Calculations on Ba₂Ga₃Te₆O₁₆F₅ (P4/mbm) with HSE06 hybrid DFT yield a computed energy band gap of 4.76 eV.
With HSE06 hybrid DFT, we obtain for K₂DyBiSe₄ (potassium dysprosium bismuth selenide) (P2/m) (remark: 4f levels left out) a computed energy band gap of 2.50 eV.
Calculations on Cr₂(NH₃)₆(NH₂)₃I₃ (P6₃/mmc) with HSE06 hybrid DFT yield a computed energy band gap of 4.78 eV.
Calculations on LaNiPdSnAs (P4/nmm) with HSE06 hybrid DFT yield a computed energy band gap of 0.00 eV.
With HSE06 hybrid DFT, we obtain for MgPu₂O₈ (magnesium plutonium oxide) (C2/m) a computed energy band gap of 3.07 eV.
With HSE06 hybrid DFT, we obtain for LiAl5S8 (F-43m) a computed energy band gap of 3.15 eV.
Calculations on C₁₅H₁₀O₂ (P1̄) with HSE06 hybrid DFT yield a computed energy band gap of 3.41 eV.
Calculations on Ba(NH3)2S2 (P-1) with HSE06 hybrid DFT yield a computed energy band gap of 2.86 eV.
With r2SCAN meta-GGA, we obtain for L21 TmCu₂In (remark: 4f levels left out) a computed energy band gap of 0.00 eV.
With HSE06 hybrid DFT, we obtain for KAgAlF₆ (potassium silver aluminum fluoride) (C2) a computed energy band gap of 2.57 eV.
With HSE06 hybrid DFT, we obtain for CaTi2O4 (I41/a) a computed energy band gap of 2.28 eV.
Calculations on Y4ScTe5 (I4/m) with r2SCAN+rVV10 yield a computed energy band gap of 0.00 eV.
With HSE06 hybrid DFT, we obtain for BaAgCu2F8 (I-4) a computed energy band gap of 0.00 eV.
Calculations on FrEu₂Cr₂F₁₁ (francium europium chromium fluoride) (I4/mmm) with HSE06 hybrid DFT yield a computed energy band gap of 1.77 eV.
Calculations on intermetallic Pd₂Cu₂Al₃ (R3̄m) with r2SCAN meta-GGA yield a computed energy band gap of 0.00 eV.
Calculations on Y₂BiSb (yttrium bismuth antimonide) (R3̄m) with HSE06 hybrid DFT yield a computed energy band gap of 0.00 eV.
With HSE06 hybrid DFT, we obtain for AgMgGaTe₃ (silver magnesium gallium telluride) (Cm) a computed energy band gap of 1.06 eV.
Calculations on AgTi₂Se₄ (silver titanium selenide) (P2/m) with HSE06 hybrid DFT yield a computed energy band gap of 0.00 eV.
With HSE06 hybrid DFT, we obtain for Cu₂U₃Se₇ (copper uranium selenide) (P6₃) a computed energy band gap of 0.92 eV.
Calculations on RaMgBiH (radium magnesium bismuth hydride) (P3m1) with HSE06 hybrid DFT yield a computed energy band gap of 2.00 eV.
Calculations on intermetallic TaMnRuSn (F4̄3m) with HSE06 hybrid DFT yield a computed energy band gap of 0.76 eV.
With HSE06 hybrid DFT, we obtain for Rb₂Ag₂MgCl₆ (rubidium silver magnesium chloride) (R3̄m) a computed energy band gap of 4.08 eV.
As measured, CsLiMoO4 (F-43m) has an optical gap of 4.2 eV (single crystal, optical absorption edge). With HSE06 hybrid DFT, we obtain for caesium lithium molybdate (CsLiMoO₄) (F4̄3m) a computed energy band gap of 5.98 eV.
Calculations on Tl3NdSb2Se6 (C2/m) with HSE06 hybrid DFT (remark: 4f levels left out) yield a computed energy band gap of 1.14 eV.
Calculations on BaGdCuTeSe₂ (Cmcm) with HSE06 hybrid DFT yield a computed energy band gap of 1.48 eV.
With HSE06 hybrid DFT, we obtain for C₁₀H₁₄F₆N₂O₄V₂ (P1̄) a computed energy band gap of 2.54 eV.
With HSE06 hybrid DFT, we obtain for Rb2ZnGeS4 (Fddd) a computed energy band gap of 4.03 eV.
Calculations on Sc₂Mg₂AgAu₂Zn (P4̄m2) with r2SCAN meta-GGA yield a computed energy band gap of 0.00 eV.
Calculations on Ce₂PuTaN₆ (cerium plutonium tantalum nitride) (P2₁/c) with HSE06 hybrid DFT yield a computed energy band gap of 1.59 eV.
Calculations on Na₄LiBiO₅ (sodium lithium bismuth oxide) (C2/m) with HSE06 hybrid DFT yield a computed energy band gap of 2.48 eV.
Calculations on CuTeCl6 (C2) with HSE06 hybrid DFT yield a computed energy band gap of 2.06 eV.
With HSE06 hybrid DFT, we obtain for C₁₇H₁₂FN₃OS₂ (P1̄) a computed energy band gap of 3.80 eV.